DFT results

| Crystal | Space group | System | Theory | Remark | Result | experiment |
|---|---|---|---|---|---|---|
| Pt | - | - | DFT (PBE) | - | volume 15.6 Å³ per atom | volume 15.09 Å³/atom (diffraction) |
| InGaS2 | R3m | sheet, 3 layers | r2SCAN+rVV10 | doubtful | ionization potential 6.60 eV | - |
| ordered Ge0.3Si0.7 | Cm, No. 8 | B_Si (site 2 of 7), 1 in 21 | DFT (LDA) | - | substitution energy 0.92 eV | - |
| HfTi2N3(10-10) surface | P-3m1, No. 164 | 8.0 Å film | DFT (PBE) | - | mean distance to the nearest neighbour 2.034 Å; distance between the film's outermost nuclei 6.820 Å; shortest distance between two atoms 1.957 Å | - |